First-principles data

[GGA-PBEsol] HgSnGePAs (Pm): volume per atom = 23.9 Å3/atom
[GFN1-xTB (tight binding)] GaAl4BP6 (Cm): volume per atom = 19.9 Å3/atom
[HISS] TaPd3 (Pmmn): volume per atom = 15.1 Å3/atom [observed: TaPd3 (I4/mmm): volume 15.01 Å³/atom (diffraction)]
[GGA-PBEsol] Ti3W3Al2C4 (P3m1), +1.6% uniaxial deformation along [0001]: volume per atom = 12.1 Å3/atom